DFT (PBEsol) predicts that Co11 Rh1 (Pmm2) (at 5 GPa) has a lattice parameter a of 2.478 Å, a unit cell dimension b of 11.90 Å, a unit-cell edge length c of 4.262 Å, a theoretical density of 9.929 g/cm3, an average nearest-neighbor distance ⟨d<sub>NN</sub>⟩ of 2.414 Å and a shortest Co–X distance (X in the first shell) of 2.395 Å.
r2SCAN meta-GGA gives O2 Pb1 Zn1 (P4/nmm) (+1% biaxial strain in the (001) plane) an electron band mass of 0.29 m₀.
PBEsol+D3 gives Al2 Ga2 N1 P3 (Fmm2) (remark: doubtful: it includes the strain energy of another functional's geometry) an energy relative to the C2 ordering of -0.114 meV/atom.
PBE+D3(BJ) gives ordered GaSe<sub>0.5</sub>S<sub>0.5</sub> (P6<sub>3</sub>mc) (-1% uniaxial strain along [1-100]) (remark: doubtful) a direction-averaged optical dielectric constant of 7.163 and an orientationally averaged refractive index in the long-wavelength limit of 2.676. Measurements on unstrained GaSe0.5S0.5 (alloy, P63/mmc) find an electronic permittivity of 6.21 (single-oscillator fit of optical refractive index).
DFT-LDA predicts that Si2GeSn (P3m1) (+1.5% uniaxial strain along [0001]) has an atomic volume of 23.7 Å3/atom.
DFT (PBEsol) predicts that GeSi3 (P3m1) (+2.4% biaxial strain in the (0001) plane, other dimensions held) has a calculated E<sub>gap</sub> of 0.29 eV.
DFT (PBEsol) gives ordered TiSi<sub>0.75</sub>Ge<sub>0.25</sub> (P2/m) (-1.2% biaxial strain in the (001) plane) a calculated E<sub>gap</sub> of 0.00 eV.
PBE+U predicts that Ca4 Fe1 O8 W1 (Cmmm) has a formation energy from the elements of -2.75 eV per atom.
PET-OMAD-S (machine-learned potential) predicts that Al3 Ga1 N6 Sc2 (P-1) has a formation energy from the elements of -1.31 eV per atom.
PET-OMat-S (machine-learned potential) predicts that Ca2SnPI3 (P4/mmm) (remark: without LO-TO splitting) has a top zone-centre optical mode of 186 cm^-1.
DFT-LDA predicts that As2 K2 Ni1 (Cmcm) (+1.2% biaxial strain in the (100) plane) has an atomic volume of 24.7 Å3/atom. When unstrained As2 K2 Ni1 (Cmcm) is measured, the volume is 26.32 Å³/atom (diffraction).
DFT (PBE) predicts that Bi1 Na1 S1 Se1 (R3m) has a C<sub>33</sub> of 52.33 GPa, a C<sub>44</sub> of 20.14 GPa, a Poisson's ratio from the Hill-averaged bulk and shear moduli of 0.252, a longitudinal acoustic velocity (polycrystalline average) of 3.493 km/s, a transverse sound velocity v<sub>t</sub> of the polycrystalline aggregate of 2.011 km/s and an elastic Debye temperature θ<sub>D</sub> of 224.4 K.
r2SCAN meta-GGA predicts that ordered Ta<sub>0.4</sub>Nb<sub>0.6</sub>C (Immm) (-1.5% uniaxial strain along [100]) has a maximum first-shell bond length around tantalum of 2.243 Å and a strain averaged over the two transverse directions of 0.350 %.
AM05 gives Mn4InAlB4 (Cmmm) (spins ferromagnetic) an electronic density of states near the Fermi level (within about 0.4 eV) of 0.715 states/eV per atom and a largest on-site spin moment of 0.000 μ_B.
DFT-LDA gives Fe (Fm-3m) (remark: doubtful) a bulk modulus B<sub>0</sub> of 347 GPa. Experimentally, Fe (Im-3m) has a bulk modulus of 160 GPa (approximate).
PET-OMat-S (machine-learned potential) predicts that ordered InAl<sub>0.5</sub>Ga<sub>0.5</sub>O<sub>3</sub> (R3) (+2% biaxial strain in the (0001) plane) has an atomic volume of 11.3 Å3/atom.
DFT (PBE) gives ordered Mg<sub>0.375</sub>Zn<sub>0.625</sub>O (Amm2) an atomic volume of 12.9 Å3/atom.
PET-MAD-S 1.6 (machine-learned potential) predicts that C1 Ge4 (I-4m2) (remark: without LO-TO splitting) has a top zone-centre optical mode of 574 cm^-1.
DFT (PBE) predicts that α-TeVO<sub>4</sub> (P2<sub>1</sub>/c) (+4.5% uniaxial strain along [100]) has a largest on-site spin moment of 0.991 μ_B, an energy difference ΔE with respect to the unstrained lattice of 6.214 meV/atom and a uniaxial tensile stress (negative in compression) of 3.560 GPa.
BLYP predicts that ordered CoPtSi<sub>0.5</sub>Ge<sub>0.5</sub> (Pm) has a calculated E<sub>gap</sub> of 0.00 eV.
GW (G₀W₀@PBE) predicts that ordered In<sub>0.75</sub>Ga<sub>0.25</sub>Se (P3m1) (+1% uniaxial strain along [0001]) has a calculated E<sub>g</sub>^dir of 1.091 eV.
DFT-LDA gives a 2D form of Ge1 S4 Sb2 (on the lattice of GeSb2Se4) (remark: doubtful) an electronic density of states near the Fermi level (within about 0.2 eV) of 0.149 states/eV per atom.
r2SCAN meta-GGA predicts that ordered SnS<sub>1.5</sub>Se<sub>0.5</sub> (P3m1) has a calculated E<sub>g</sub>^dir of 1.357 eV.
PW91 predicts that a sheet of GeP (-1.2% biaxial strain in its plane) has an electron band mass of 0.28 m₀.
HSE06 hybrid DFT predicts that Bi1 F2 N2 V1 (Cmmm) has a largest on-site spin moment of 1.408 μ_B.
DFT (PBEsol) gives Mn1 Sn1 W1 (P6<sub>3</sub>/mmc) a magnetic moment of 0.70 Bohr magnetons per atom.
PET-OMat-S (machine-learned potential) gives Ge2 Si1 (C2/m) an atomic volume of 22.5 Å3/atom.
DFT (PBE) predicts that pyrite-type RuS2 (Pa-3) (-3% uniaxial strain along [111]) (remark: doubtful) has a m<sub>h</sub>* (harmonic average over directions) of 1.227 m₀.
DFT (PBE) predicts that Au2 Ge1 Pb1 Se4 (I-4) (remark: doubtful: the gap is so narrow that the bands may be inverted) has a m<sub>h</sub>* (harmonic average over directions) of 0.557 m₀.
r2SCAN meta-GGA predicts that LaYPt4Si4 (Cmmm) (+0.5% uniaxial strain along [100]) has a lattice parameter a of 6.084 Å, a unit cell dimension b of 9.932 Å, a unit-cell edge length c of 6.024 Å, a theoretical density of 10.22 g/cm3, an average nearest-neighbor distance ⟨d<sub>NN</sub>⟩ of 2.584 Å and a shortest Pt–X distance (X in the first shell) of 2.405 Å.
DFT (PBEsol) predicts that K2TaNbO6 (P4/mmm) (at 4 GPa) has a lattice parameter a of 3.962 Å, a unit-cell edge length c of 7.925 Å, a theoretical density of 5.979 g/cm3 and an average nearest-neighbor distance ⟨d<sub>NN</sub>⟩ of 2.143 Å.
DFT (PBEsol) predicts that Hg3 S1 Se1 Te1 (P3m1) has an atomic volume of 29.4 Å3/atom.